Calculated properties

DFT (r2SCAN) gives pyrite-type MgTe2 (Pa-3) (-1.5% biaxial strain in the (111) plane) a volume per atom of 28.9 Å³ per atom. Measurements on unstrained MgTe2 (Pa-3) find a volume of 28.89 Å³/atom (diffraction).
mBJ gives ordered Ga0.5Al0.5P (Cm) (-1.2% axial strain in the [010] direction) a harmonic average of the effective mass of holes over crystal directions of 0.431 m_0.
DFT-PBEsol predicts that Cd3BeS2Se2 (Cmm2) has a θ_D from the mean sound velocity of 245.2 K.
revPBE predicts that a sheet of NbSn3S8 (+1% biaxial strain in its plane) has a D(E) averaged from about 0.2 eV below to about 0.2 eV above E_F of 0.367 states/eV per atom.
DFT-PBE predicts that Ni2ZnGa (Pmm2) (-0.75% uniaxial strain along [001]) has a unit cell dimension a of 2.810 Å, a b-axis lattice constant of 6.070 Å, a cell length c of 8.636 Å, a volumetric mass density of 8.538 g/cm3, an average nearest-neighbour interatomic distance of 2.500 Å and a shortest Ga–neighbor distance in the first coordination shell of 2.476 Å.
PET-MAD-S 1.6+D3(BJ) (machine-learned potential) predicts that ZnV2O6 (C2) (at 15 GPa) has a volume per atom of 9.7 Å³ per atom. Experimentally, ZnV2O6 (C2) at ambient pressure has a volume of 11.07 Å³/atom (diffraction).
HSE06@PBE predicts that CdMg3S2Se2 (P3m1) (at 8 GPa) has a calculated lowest direct bandgap of 2.845 eV.
r²SCAN+D3(BJ) gives ordered AlSb0.75P0.25 (P-43m) a formation energy from the elements of -0.29 eV per atom.